## K3AgHgSb2 [No. 7], neutral Ag vacancy defect
DFT (r2SCAN) results
total magnetic moment difference (cell with one vacancy minus perfect cell): 1 Bohr magnetons

## pyrite-type OsTe2
r²SCANh results
calculated E_gap: 0.55 eV

## CsPdSe [No. 14]
DFT (r2SCAN) results
bulk modulus: 27 GPa

## Li2Mg2W2O9 [No. 165]
hybrid DFT (HSE06) results
calculated E_gap: 5.20 eV

## Ca5Zn7Mo6O30 [No. 1]
DFT (r2SCAN) results
bulk modulus: 71 GPa

## TmNi2Ge2 [No. 139]
DFT (r2SCAN) results
remark: 4f moments left out
magnetic moment: 0.00 μB per atom

## CaPbGeO4 [No. 62]
r²SCAN+rVV10 results
formation enthalpy: -2.18 eV/atom

## Zr3SiN [Cmcm], (131) surface
DFT (r2SCAN) results
surface energy σ: 2.01 J/m2

## Y2ZrSi2 [No. 127]
DFT (r2SCAN) results
average volume per atom: 22.4 Å^3/atom

## LiVO3 [P21/c], neutral O vacancy, O-rich
r²SCAN+U results
formation enthalpy: 2.61 eV

## TlYS2 (0001) surface [No. 166], another cut
r²SCAN+rVV10 results
remark: may be polar
surface energy σ: 0.94 J/m2

## NaBiS2 [No. 67]
r²SCAN+rVV10 results
calculated direct gap E_g^dir: 1.83 eV
experiment: NaBiS2 (alloy, Fm-3m): band gap 1.4 eV (nanostructure, optical absorption)